Calculated properties

Formula  Symmetry  System  Functional  Remark  Result  observed
BaIrPtO6  P312, trigonal  -  MACE-MPA-0 (machine-learned potential)  -  bulk modulus K 88 GPa  -
Sr4Sb2O  I4mm, tetragonal  -  LDA  doubtful  calculated Eg^dir 1.010 eV  -
C28H14Cl2N4  P-1, triclinic  +2.25% biaxial strain in the (001) plane  rVV10  without LO-TO splitting  highest Γ-point phonon frequency 3119 cm-1  -
V3Co7  C2/m, monoclinic  +1% biaxial strain in the (100) plane  PET-OMAD-S (machine-learned potential)  -  total energy per atom referenced to zero strain 3.022 meV atom⁻¹; average in-plane stress (tensile positive) 4.537 GPa  -
indium disilicate (In2Si2O7)  P21/m, monoclinic  +1.5% uniaxial strain along [100]  r2SCAN  -  longest In bond length in the first coordination shell 2.511 Å; mean ε_trans -0.534 %  -
SbAl3N2P2  P3m1, trigonal  -  OFR2  -  average DOS within approximately ±0.2 eV of the Fermi level 0.194 states/eV per atom  -
GdZn5  P6/mmm, hexagonal  -  PBEsol  -  average volume per atom 16.5 Å3/atom  volume = 17.63 Å³/atom (diffraction)
NbGa  Pnma, orthorhombic  -  rev-vdW-DF2  -  average volume per atom 16.7 Å3/atom  -
Ta4ReSe10  Cm, monoclinic  -  r²SCAN-L  -  average DOS within approximately ±0.4 eV of the Fermi level 0.420 states/eV per atom  -
Rb2AgBiF6  Fm-3m  -  r2SCAN  -  photon energy at which the absorption coefficient reaches 10 μm⁻¹ 3.588 eV; reflectivity R(λ = 589 nm) 6.792 %; optical constant n at 589 nm 1.705; extinction coefficient κ (λ = 589 nm) 0.000; optical constant n at 193 nm 1.631; extinction coefficient κ (λ = 193 nm) 0.119  -
MoPt  Pmma  +1% uniaxial strain along [100]  HSE06  -  average DOS within approximately ±0.2 eV of the Fermi level 0.410 states/eV per atom; Fermi-surface average of vF 5.689 10⁵ m/s; total energy per atom referenced to zero strain 2.607 meV atom⁻¹; uniaxial stress (tension positive) 5.391 GPa  -
B7AlAs2Sb6  Pm, monoclinic  -  PBEsol  -  E_form 0.36 eV per atom  -
GeAsS3  C2/m  -  evGW0@r²SCAN  doubtful  extinction coefficient κ (λ = 589 nm) 0.000  -
Ti2GaN  P63/mmc, hexagonal  -0.8% uniaxial strain along [1-100]  HSE06  -  average volume per atom 12.7 Å3/atom  -
Na2AlFeO4  P2/m, monoclinic  -  r2SCAN  -  average volume per atom 9.9 Å3/atom  -
Hf2GaN  R-3m, rhombohedral  -1.5% uniaxial strain along [11-20]  r2SCAN  -  unit-cell edge length c 20.84 Å; crystallographic density Dx 12.06 g/cm^3; nearest-neighbor distance averaged over all atoms 2.383 Å; shortest bond length from N to its first coordination sphere 2.223 Å; longest N bond length in the first coordination shell 2.242 Å; mean ε_trans 0.404 %  -
Ti5Mo3C2N2  C2, monoclinic  -  optPBE-vdW  -  E_form -0.78 eV per atom  -
Ag2HgGeSSe3  Cm, monoclinic  -  PET-OMAD-S+D3(BJ) (machine-learned potential)  -  average volume per atom 23.8 Å3/atom  -
K4AuCuAsP  Cm, monoclinic  at 2 GPa  N12  -  average volume per atom 25.4 Å3/atom  -
KHgCl3  Pm-3m, cubic  -  r2SCAN  -  average DOS within approximately ±0.2 eV of the Fermi level 0.096 states/eV per atom; polycrystalline shear modulus in the Voigt-Reuss-Hill approximation 10.75 GPa; Young's modulus E in the Hill approximation 29.19 GPa; single-crystal elastic constant C11 56.14 GPa; single-crystal elastic constant C12 23.08 GPa; single-crystal elastic constant C44 8.01 GPa  -
Ti2AlN  P63/mmc, hexagonal  +1.5% biaxial strain in the (11-20) plane  LDA  -  average DOS within approximately ±0.2 eV of the Fermi level 0.484 states/eV per atom  -
PbSi5  Fmm2  -3% uniaxial strain along [100]  AM05  -  calculated energy gap 0.00 eV  -
C4H6N4O3Se2  P-1, triclinic  -1.6% biaxial strain in the (100) plane  rVV10  doubtful  directional harmonic mean hole mass ⟨1/mh*⟩⁻¹ 4.945 mₑ  -
Al6PSb5  Pmmm, orthorhombic  -  PBEsol  -  average DOS within approximately ±0.4 eV of the Fermi level 0.482 states/eV per atom  -
Zr3RuZn2  I4/mmm  I4/mmm order with 67% unlike pairs  MACE-MPA-0 (machine-learned potential)  -  E_form -0.35 eV per atom  -
RuCuAl4  C2/m, monoclinic  -  PET-OMat-S (machine-learned potential)  doubtful: it relaxed to a cell whose proportions differ from the given one's by over 8%  average volume per atom 14.3 Å3/atom  -
Cu4Hg2SnGeSe8  Amm2, orthorhombic  -  PBEsol  -  average volume per atom 23.6 Å3/atom  -
Mg2Sc2Co  I4/mmm, tetragonal  -  PET-OMat-S (machine-learned potential)  -  bulk modulus K 52 GPa  -
TiTa2Ge2  P4/mbm  -  r2SCAN  -  calculated energy gap 0.00 eV  -
In2AlPAs2  Pm  -  PET-OMAD-S (machine-learned potential)  -  bulk modulus K 62 GPa  -
K2Cu2TiSe4  C222, orthorhombic  -  HSE06  -  E_form -1.12 eV per atom  -
Sc3GeN  Pm-3m, cubic  -  PET-OMat-S (machine-learned potential)  -  polycrystalline longitudinal elastic wave velocity vl 6.731 km/s; transverse sound velocity vt of the polycrystalline aggregate 3.967 km/s; Debye temperature derived from elastic moduli 511.8 K  -